First-principles data

LiH (Fm-3m) by HSE06+D3 (remark: of the electrons alone, at long wavelengths) => refractive index 2.03, Δn 0.000 [measured: refractive index 1.9847 (at 589.2 nm, 298 K, prism refraction)]